PET-OMat-S (machine-learned potential) predicts that ZnHg3TeSe3 (Cm, no. 8) has a volume per atom of 30.3 Å^3/atom. DFT (PBEsol) gives In3AlP3Sb (Pmm2) (+1% biaxial strain in the (100) plane) a volume per atom of 26.5 Å^3/atom. DFT (LDA) predicts that ordered Mg0.75Zn0.25O (Pm-3m, no. 221) (external pressure of 10 GPa) has a volume per atom of 8.7 Å^3/atom. optB88-vdW predicts that RhSn2 (I4/mcm) has a volume per atom of 21.4 Å^3/atom. Experimentally, RhSn2 (I4/mcm) has a volume of 19.25 Å³/atom (diffraction). BLYP gives VPd2Zn (P4/mmm) a volume per atom of 15.1 Å^3/atom. DFT (LDA) gives ilmenite-type CaSnO3 ((0001) in-plane biaxial strain of -2%) a volume per atom of 12.8 Å^3/atom. When unstrained CaSnO3 (R-3) is measured, the volume is 13.29 Å³/atom (diffraction). hybrid DFT (HSE06) predicts that SrNbNO2 (P4mm, no. 99) has a volume per atom of 14.0 Å^3/atom. BEEF-vdW gives TaPtGe (P2_1/m, no. 11) a volume per atom of 16.7 Å^3/atom. r2SCAN+rVV10 predicts that Sr2Ni2Si5Ge (Amm2) (at 2 GPa) has a volume per atom of 16.8 Å^3/atom. DFT (PBEsol) gives MgAl2Te4 (I422, no. 97) a volume per atom of 28.8 Å^3/atom. DFT (PBEsol) gives Hf3PbO8 (Immm, no. 71) ((001) in-plane biaxial strain of -1%) a volume per atom of 12.7 Å^3/atom. PBEsol+D3(BJ) gives ordered Mg0.5Cd0.5S (R3m, no. 160) ((0001) in-plane biaxial strain of -0.75%) a volume per atom of 23.1 Å^3/atom. PET-OMat-S (machine-learned potential) gives Ti5Ta (P-62m, no. 189) a volume per atom of 17.4 Å^3/atom. DFT (r2SCAN) predicts that ordered Ba0.5Sr0.5O2 (Cmmm, no. 65) ((100) in-plane biaxial strain of -0.5%) has a volume per atom of 15.3 Å^3/atom. DFT (r2SCAN) predicts that zircon-type LuPO4 (I4_1/amd, no. 141) (external pressure of 6 GPa) has a volume per atom of 11.1 Å^3/atom. Measurements on LuPO4 (I41/amd) at ambient pressure find a volume of 11.44 Å³/atom (298 K, diffraction). rVV10 gives Al2AsPSe8 (C2, no. 5) a volume per atom of 26.9 Å^3/atom.